DFT results

Compound, Space group, System, Functional, Result, experimental value
CoNi2Cu, C2/m, -1% biaxial strain in the (001) plane, LDA, density of states within about 0.2 eV of the Fermi level 1.091 states/eV per atom; mean Fermi velocity 2.528 10⁵ m/s; spin polarisation near the Fermi level -67.46 %; largest spin moment on one atom 1.559 μB, -
Co, Fm-3m, -, LDA, density of states within about 0.2 eV of the Fermi level 1.099 states/eV per atom; mean Fermi velocity 3.921 10⁵ m/s; spin polarisation near the Fermi level -73.50 %; largest spin moment on one atom 1.633 μB; energy relative to the hcp structure 24.62 meV/atom, "Co (cubic close-packed (fcc), nanocrystalline, Fm-3m): ordered moment = 1.8 μB (film, 21.6 nm, for Co, 300 K, SQUID magnetometry)"
cubic Li3Au, "Fm-3m, No. 225", -, PBE, density of states within about 0.2 eV of the Fermi level 0.333 states/eV per atom; mean Fermi velocity 7.267 10⁵ m/s, -
orthorhombic WAl2, "Cmmm, No. 65", -, r2SCAN, density of states within about 0.2 eV of the Fermi level 0.579 states/eV per atom, -
orthorhombic Ta2AsP, "Imm2, No. 44", -, PBE, density of states within about 0.2 eV of the Fermi level 0.141 states/eV per atom, -
hcp Ag, P63/mmc, started as hcp, SCC-DFTB (tight binding), density of states within about 0.2 eV of the Fermi level 0.354 states/eV per atom; mean Fermi velocity 11.11 10⁵ m/s; energy relative to the R-3m structure 0.84 meV/atom, -
tetragonal LaRhSi3, "I4mm, No. 107", shear strain of +1.2% between the [100] and [001] directions, r2SCAN, density of states within about 0.2 eV of the Fermi level 0.335 states/eV per atom; energy relative to the unstrained cell 0.568 meV/atom; shear stress 0.852 GPa, -
tetragonal HfVNiSi2, "I-4m2, No. 119", -, PBE, density of states within about 0.2 eV of the Fermi level 0.915 states/eV per atom, -